Simulation summary

formula & symmetry & system & measured & method & remark & atomic volume [A^3/atom] \\
\hline
ordered ZnS$_{0.5}$Se$_{0.5}$ & P$\bar{4}$m2 & - & - & PET-OMat-S+D3(BJ) (machine-learned potential) & - & 21.0 \\
Te & Pm$\bar{3}$m & - & Te (P3121): volume = 34.00 Å³/atom (diffraction) & DFT (PBEsol) & - & 31.3 \\
HfTa$_{2}$Ge$_{6}$ & C222 & -2% (100) biaxial strain & - & DFT (PBEsol) & - & 15.7 \\
3C-SiC & F-43m & -1.2% uniaxial strain along [001] & unstrained SiC (F-43m): volume = 10.35 Å³/atom (diffraction) & DFT-LDA & - & 10.1 \\
LuTaO$_{4}$ & P2/c & uniaxial [100] strain of -1.5% & unstrained LuTaO4 (P2/c): volume = 11.92 Å³/atom (diffraction) & MACE-MPA-0 (machine-learned potential) & doubtful: this method may have relaxed the cell to another structure than the given one & 12.6 \\
Ba$_{2}$PCl & R$\bar{3}$m & uniaxial [1$\bar{1}$00] strain of +1.5% & unstrained Ba2PCl (R-3m): volume = 35.15 Å³/atom (diffraction) & PET-OMat-S (machine-learned potential) & - & 36.6 \\
ZrAlInC & P$\bar{6}$m2 & - & - & DFT (PBEsol) & - & 16.4 \\
Ge$_{2}$Si$_{4}$C & Cm & -3% (010) biaxial strain & - & PET-OMAD-S (machine-learned potential) & - & 16.7 \\
PtPd$_{3}$GeSi$_{3}$ & Pm & - & - & DFT (PBE) & - & 15.6 \\
SrPbTi$_{2}$O$_{6}$ & Fm$\bar{3}$m & uniaxial [111] strain of -0.75% & - & PET-OMAD-S (machine-learned potential) & - & 11.9 \\
RuNiBi$_{2}$ & P$\bar{3}$m1 & - & - & MACE-MPA-0 (machine-learned potential) & - & 20.2 \\
ordered Sc$_{0.5}$Al$_{0.5}$N & P3m1 & - & - & DFT (PBE) & - & 12.6 \\
Ba$_{2}$TiSnO$_{6}$ & P4/mmm & - & - & DFT-LDA & - & 13.1 \\
ordered Ga$_{0.5}$Al$_{0.5}$N & Pmc2$_{1}$ & uniaxial [010] strain of -1% & - & CHGNet 0.3.0 (machine-learned potential) & - & 11.1 \\
Pb2HfTiO6 & I4/m & - & - & RPBE & - & 13.7 \\
hcp Cu & - & - & Cu (Fm-3m): volume = 11.81 Å³/atom (diffraction) & DFT (PBEsol) & - & 11.4 \\
ordered Mg$_{0.5}$Zn$_{0.5}$O & Pmmn & +1% (010) biaxial strain & - & PET-OMat-S (machine-learned potential) & - & 10.0 \\
ordered Hf$_{0.5}$Zr$_{0.5}$O$_{2}$ & Pc & under an applied pressure of 3 GPa & - & PET-OMAD-S (machine-learned potential) & - & 11.2 \\
CsLaZr2Se6 & P-6m2 & - & - & DFT (PBEsol) & - & 26.4 \\
HfTi$_{2}$O$_{6}$ & C2 & - & - & DFT (PBEsol) & - & 20.9 \\
C15 ZrV$_{2}$ & - & - & volume = 17.01 Å³/atom (diffraction) & PET-OMAD-S (machine-learned potential) & - & 15.9 \\
half-Heusler MgCuSb & - & -0.75% (001) biaxial strain & unstrained MgCuSb (F-43m): volume = 19.55 Å³/atom (diffraction) & DFT (PBEsol) & - & 19.4 \\
fcc Ni & - & - & volume = 10.94 Å³/atom (diffraction) & PW91 & - & 10.9 \\
L12 TiCo3 & Pm-3m & - & volume = 11.80 Å³/atom (diffraction) & SevenNet-0 (machine-learned potential) & - & 11.7 \\